DFT results

CuMgAs(100) in F-43m, same facet, different termination; r2SCAN; surface energy 1.13 J/m²
CaCuAs in P4/nmm, (001) surface; r2SCAN; work function 1.81 eV
knock-on displacement of Hg in InSb at a strain of −1.1%; VASP (LDA); displacement threshold 5.05 eV; least electron energy that displaces 345 keV; barrier against return 0.212 eV; pair's relaxation volume -24.5 Å³
La2CuGaSi in Imm2; r2SCAN; volume 22.6 Å³ per atom
+1%-strained O-bridged Si dimer structure terminated by H (left) and Br (right); VASP (PBE, half hole); Si 2p shift of the right atom 1.64 eV
Al9Ba5H in P1, spin-restricted; r2SCAN; formation energy -0.26 eV per atom
⅔ H + ⅓ F on diamond (111) at −1.5% strain; PBEsol (remark: counted from the hydrogen-terminated face); added surface stress 0.0317 N/m
BiICl2 in C2; vdW-DF3-opt2; net magnetic moment 0.00 μB per atom
Sc4C2PI in R-3m; r2SCAN; formation energy -1.03 eV per atom
Mg2CaCl6 in P-31m; a fit to the RPA's screening (on r2SCAN's bands); inverse range of the screening 1.30 Å⁻¹
NaCl-type LaTe; PBE; net magnetic moment 0.00 μB per atom
Be2TlF5 in P321; r2SCAN; volume 14.3 Å³ per atom [experiment: Be2TlF5 (P2/c): volume = 14.79 Å³/atom (diffraction)]